compound & space group & case & method & remark & top zone-centre optical mode [cm-1] & lab value \\
\hline
Ga3 In1 Te4 & P3m1 & - & PET-OMat-S+D3(BJ) (machine-learned potential) & without LO-TO splitting & 273 & - \\
Bi1 Mg1 Rb1 & P4/nmm & - & PET-OMAD-S (machine-learned potential) & without LO-TO splitting & 233 & - \\
rock-salt YSb & - & - & PET-OMAD-S (machine-learned potential) & without LO-TO splitting & 161 & - \\
wurtzite GaN & - & +5.4% shear, axes [0001] and [11$\bar{2}$0] & DFT-PBE & without LO-TO splitting & 653 & unstrained GaN (P63mc): highest zone-centre phonon = 692 cm⁻¹ (300 K, inelastic x-ray scattering) \\
CsNbO3 & Amm2 & - & DFT-PBE & without LO-TO splitting & 851 & - \\
Ca1 O4 Se1 & I4$_1$/a & using the CaMoO$_4$ cell parameters & DFT-PBE & without LO-TO splitting & 788 & - \\
HfZr2N3 & I4/mmm & - & MACE-MPA-0 (machine-learned potential) & without LO-TO splitting & 453 & - \\
Ge1 O4 Ti1 & Cmmm & - & SevenNet-0 (machine-learned potential) & without LO-TO splitting & 745 & - \\
rock-salt LaP & Fm-3m & - & DFT-PBEsol & without LO-TO splitting & 170 & - \\
lithium niobite (LiNbO$_2$) & - & - & WC & without LO-TO splitting & 703 & - \\
cubic BAs & F$\bar{4}$3m & +1.12% shear, axes [001] and [110] & GFN1-xTB (tight binding) & without LO-TO splitting & 709 & unstrained BAs (zinc blende, F-43m): highest zone-centre phonon = 697.7 cm⁻¹ (single crystal, Raman spectroscopy) \\
Cd1 Cs2 O6 S2 & R$\bar{3}$m & - & BLYP & without LO-TO splitting & 836 & - \\
Ge1 Si2 Sn1 & P$\bar{4}$m2 & +0.5% isotropic strain within the (110) plane & GFN1-xTB (tight binding) & without LO-TO splitting & 350 & - \\
Al2 As3 In4 P3 & Pmm2 & - & PET-OMat-S (machine-learned potential) & without LO-TO splitting & 386 & - \\
La1 Lu1 O3 & P3m1 & - & MACE-MPA-0 (machine-learned potential) & without LO-TO splitting & 504 & - \\
Al2 S1 Se1 & - & two-dimensional structure, +2% in-plane biaxial strain & optB88-vdW & without LO-TO splitting & 462 & - \\
Fe1 Mn1 Pt1 & P3m1 & - & SevenNet-0 (machine-learned potential) & without LO-TO splitting & 395 & - \\
alpha-Zr & - & +3% isotropic strain within the (10$\bar{1}$0) plane & DFT-PBE & without LO-TO splitting & 124 & - \\
Au2 In1 & P6$_3$/mmc & - & WC & without LO-TO splitting & 170 & - \\
Al1 B2 N3 & P6$_3$/mmc & under an applied pressure of 3 GPa & PBE+D3(BJ) & without LO-TO splitting & 1437 & - \\
K2NiF4-type Sr$_2$SnO$_4$ & I4/mmm & +1.2% isotropic strain within the (100) plane & DFT-PBEsol & without LO-TO splitting & 719 & - \\
Cd2 Se1 Te1 & R$\bar{3}$m & using the Sn$_2$SeTe cell parameters & PET-MAD-S 1.6 (machine-learned potential) & without LO-TO splitting & 116 & - \\
Ba1 O6 Sc2 Ti1 & R32 & - & MACE-MPA-0 (machine-learned potential) & without LO-TO splitting & 731 & - \\
Ta2MoHg & Fm-3m & - & DFT-PBEsol & without LO-TO splitting & 188 & - \\
CuPt-ordered InGaSb$_2$ & - & - & DFT (LDA) & without LO-TO splitting & 217 & - \\
Cd1 Hg1 Se2 & P3m1 & - & PET-MAD-S 1.6 (machine-learned potential) & without LO-TO splitting & 180 & - \\
ZrTiO4 & P21212 & -1.5% biaxial strain in the (010) plane & DFT-PBE & without LO-TO splitting & 778 & unstrained ZrTiO4 (alloy, Pbcn): highest zone-centre phonon = 799 cm⁻¹ (Raman spectroscopy) \\
Ga2TeSe & - & sheet, +1% uniaxial strain along a shortest lattice vector & DFT-PBE & without LO-TO splitting & 277 & - \\
Hf1 O4 Zr1 & P$\bar{4}$m2 & +0.8% isotropic strain within the (001) plane & DFT-PBE & without LO-TO splitting & 623 & - \\
Hg1 Mg1 S5 Zn3 & R3m & - & PET-MAD-S 1.6 (machine-learned potential) & without LO-TO splitting & 394 & - \\
tetragonal BaTiO$_3$ & - & -1% [001] uniaxial strain & DFT-PBEsol & without LO-TO splitting & 511 & unstrained BaTiO3 (P4mm): highest zone-centre phonon = 515 cm⁻¹ (single crystal, Raman) \\
B2 AuLu & Pm$\bar{3}$m & - & DFT-PBEsol & without LO-TO splitting & 87 & - \\